{"formula": "FeGe₂Lu", "sg": "No. 63", "case": "(001) plane strained biaxially by -1.5%", "xc": "PBEsol", "average DOS within approximately ±0.2 eV of the Fermi level [states/eV per atom]": 0.804, "energy relative to the unstrained structure [meV per atom]": 2.154, "mean biaxial stress (tension positive) [GPa]": -1.531}
{"formula": "Ge₄MoTaV₄Zr₂", "sg": "No. 107", "xc": "PBEsol", "average DOS within approximately ±0.4 eV of the Fermi level [states/eV per atom]": 0.566, "VRH shear modulus G [GPa]": 64.98, "aggregate Young's modulus Y (VRH) [GPa]": 174.4, "stiffness matrix element C11 [GPa]": 392.6, "stiffness matrix element C12 [GPa]": 41.89, "stiffness matrix element C13 [GPa]": 109.6}
{"formula": "TaNbAsBi", "sg": "Cm", "xc": "r²SCAN", "atomic volume [A^3/atom]": 20.1}
{"formula": "ordered Cd₀.₂₅Hg₀.₅Zn₀.₂₅O", "sg": "No. 65", "xc": "MN15-L", "average DOS within approximately ±0.2 eV of the Fermi level [states/eV per atom]": 0.134}
{"formula": "L12 Pd₃Sn", "sg": "No. 221", "case": "(111) plane strained biaxially by -3%", "xc": "r²SCAN", "energy relative to the unstrained structure [meV per atom]": 29.71, "mean biaxial stress (tension positive) [GPa]": -10.68}
{"formula": "ordered Zr₀.₇₅Ti₀.₂₅S₂", "sg": "No. 215", "xc": "PBEsol+DMFT", "maximum long-time d-shell magnetic moment in the paramagnetic phase [Bohr magnetons]": 0.036, "largest instantaneous d-electron local moment [Bohr magnetons]": 1.397}
{"formula": "BiGeIn₃", "sg": "No. 11", "xc": "MACE-MPA-0 (machine-learned potential)", "atomic volume [A^3/atom]": 27.1}
{"formula": "Fe₃Ni₁₂Pd", "sg": "No. 123", "xc": "PBEsol", "magnetic moment [μ_B/atom]": 1.02}
{"formula": "Hf6PdSn", "sg": "P3", "xc": "PBEsol", "average DOS within approximately ±0.4 eV of the Fermi level [states/eV per atom]": 0.884}
{"formula": "Al₁₀TaW", "sg": "No. 149", "xc": "PBEsol", "heat of formation [eV/atom]": -0.17}
{"formula": "Fr₂H₆Zr", "sg": "No. 164", "xc": "PBEsol", "heat of formation [eV/atom]": -0.02}
{"formula": "Co₂Fe₆NiPt₃", "sg": "No. 38", "case": "(100) plane strained biaxially by +2.25%", "xc": "PBEsol", "atomic volume [A^3/atom]": 12.3}
{"formula": "Se₈TaVZr₂", "sg": "No. 2", "xc": "r²SCAN", "average DOS within approximately ±0.4 eV of the Fermi level [states/eV per atom]": 0.277, "spin polarisation of the electronic states near the Fermi level [%]": 63.72, "largest single-site spin moment (m_max) [Bohr magnetons]": 1.851}
{"formula": "CGeSi₄", "sg": "No. 44", "case": "under uniaxial strain of +2.4% in the [010] direction", "xc": "r²SCAN", "a-axis lattice constant [Å]": 3.630, "lattice constant b [Å]": 11.16, "c [Å]": 5.087, "crystal density [g/cc]": 3.176, "mean nearest-neighbour (NN) spacing [Å]": 2.081, "shortest Si nearest-neighbour distance [Å]": 1.908}
{"formula": "DyGdNi₂", "sg": "No. 6", "xc": "PBE+U", "remark": "4f levels left out", "calculated gap between occupied and unoccupied bands at the sampled k-points (may overestimate the band gap, reported as 0 below 0.1 eV) [eV]": 0.00}
{"formula": "CHf₃N₂Zr", "sg": "No. 160", "case": "under uniaxial strain of +3% in the [112̄0] direction", "xc": "PBEsol", "a-axis lattice constant [Å]": 3.212, "c [Å]": 31.42, "crystal density [g/cc]": 11.63, "mean nearest-neighbour (NN) spacing [Å]": 2.218, "shortest C nearest-neighbour distance [Å]": 2.208, "distance from carbon to the furthest atom in its first coordination sphere [Å]": 2.313}
{"formula": "Ti2CrCoPt2Al2", "sg": "Pmmm", "case": "+1.5% uniaxial strain along [100]", "xc": "PBEsol", "average DOS within approximately ±0.2 eV of the Fermi level [states/eV per atom]": 0.473, "spin polarisation of the electronic states near the Fermi level [%]": 6.73, "largest single-site spin moment (m_max) [Bohr magnetons]": 0.604, "energy relative to the unstrained structure [meV per atom]": 1.813, "axial stress under uniaxial loading (tensile positive) [GPa]": 3.072}
{"formula": "Ge₃Ni₂PtSi₃", "sg": "No. 38", "case": "at p = 4 GPa", "xc": "r²SCAN", "remark": "doubtful", "average DOS within approximately ±0.2 eV of the Fermi level [states/eV per atom]": 0.368}
{"formula": "MgZnCo4S8", "sg": "F-43m", "case": "-3% biaxial strain in the (111) plane", "xc": "PBEsol+DMFT", "maximum long-time d-shell magnetic moment in the paramagnetic phase [Bohr magnetons]": 0.000, "largest instantaneous d-electron local moment [Bohr magnetons]": 1.263}
{"formula": "Bi₃O₉Ru₂Sc", "sg": "No. 12", "case": "at p = 10 GPa", "xc": "PBEsol", "calculated bandgap [eV]": 0.00}
{"formula": "As₂BGa₂P", "sg": "No. 44", "case": "(001) plane strained biaxially by +3%", "xc": "GW (G₀W₀@r²SCAN)", "calculated bandgap [eV]": 0.93}
{"formula": "ClCuLaO₇Sb₂", "sg": "No. 123", "xc": "SevenNet-l3i5 (machine-learned potential)", "stiffness matrix element C44 [GPa]": 18.85, "Poisson's ratio νH in the Hill approximation": 0.362, "longitudinal sound velocity vl (polycrystalline) [km s⁻¹]": 5.789, "transverse acoustic velocity vT in polycrystalline form [km s⁻¹]": 2.694, "elastic-constant Debye temperature TD [K]": 365.1}
{"formula": "SrSnO3", "sg": "Imma", "case": "-1% biaxial strain in the (100) plane", "xc": "PBEsol", "atomic volume [A^3/atom]": 13.1, "experimental value": "unstrained SrSnO3 (Pnma): volume 13.07 Å³/atom (diffraction)"}
{"formula": "ordered Ba₀.₂₅Ca₀.₇₅O", "sg": "No. 221", "xc": "DD-r²SCANH", "calculated bandgap [eV]": 4.90}
{"formula": "calcium pyrotantalate", "sg": "No. 227", "case": "under uniaxial strain of +1% in the [110] direction", "xc": "PET-OMAD-S (machine-learned potential)", "energy relative to the unstrained structure [meV per atom]": 0.965, "axial stress under uniaxial loading (tensile positive) [GPa]": 2.417}
{"formula": "Co2In", "sg": "P63/mmc", "xc": "PBEsol+DMFT", "maximum long-time d-shell magnetic moment in the paramagnetic phase [Bohr magnetons]": 1.388, "largest instantaneous d-electron local moment [Bohr magnetons]": 1.767, "QP mass enhancement": 4.640}
{"formula": "MoInO4", "sg": "P-3m1", "xc": "PET-OMat-S (machine-learned potential)", "VRH shear modulus G [GPa]": 15.83, "aggregate Young's modulus Y (VRH) [GPa]": 40.78, "stiffness matrix element C11 [GPa]": 81.07, "stiffness matrix element C12 [GPa]": 39.45, "stiffness matrix element C13 [GPa]": 16.77, "stiffness matrix element C33 [GPa]": 29.48}
{"formula": "LuFeSi", "sg": "I4/mmm", "xc": "r²SCAN", "remark": "doubtful: it relaxed to a cell whose proportions differ from the given one's by over 8%", "Poisson's ratio νH in the Hill approximation": 0.230, "longitudinal sound velocity vl (polycrystalline) [km s⁻¹]": 4.949, "transverse acoustic velocity vT in polycrystalline form [km s⁻¹]": 2.930, "elastic-constant Debye temperature TD [K]": 375.4}
{"formula": "ordered K₂CuAs₀.₅Sb₀.₅", "sg": "No. 38", "case": "under uniaxial strain of -1% in the [100] direction", "xc": "HSE06", "calculated minimum direct energy gap [eV]": 1.937, "harmonic mean of the directional hole effective masses [mₑ]": 1.428}
{"formula": "AuCo₆In₄Sn", "sg": "No. 156", "xc": "PBEsol", "heat of formation [eV/atom]": 0.19}
{"formula": "Mg4La2PtZn", "sg": "Amm2", "xc": "r²SCAN+SOC", "atomic volume [A^3/atom]": 24.0}
{"formula": "F₉NiTi₂", "sg": "No. 164", "xc": "PBEsol", "VRH shear modulus G [GPa]": 16.49, "aggregate Young's modulus Y (VRH) [GPa]": 46.55, "stiffness matrix element C11 [GPa]": 117.1, "stiffness matrix element C12 [GPa]": 71.55, "stiffness matrix element C13 [GPa]": 73.97, "stiffness matrix element C33 [GPa]": 112.3}